When the (100) surface of CaAgAsO4 [I-4] (8.4 Å film) is calculated with HSE06, the VBM depth below vacuum is 6.8 eV.

When a slab cut parallel to the (100) plane of CsHSe (about 10 Å thick (on the ordered crystal's own axes)) is calculated with PBEsol+D3(BJ), the VBM depth below vacuum is 3.8 eV.

We ran BLYP on ilmenite-type CaSnO3(11-20) (11.0 Å film) and found that its VBM depth below vacuum is 5.8 eV. In the lab, CaSnO3 (Pnma) shows an ionisation energy of 8.305 eV (film, 12 nm, in situ UPS).

When the (010) surface of K2PbSSe [P21/m] (6.5 Å film) is calculated with optB88-vdW, the VBM depth below vacuum is 3.6 eV.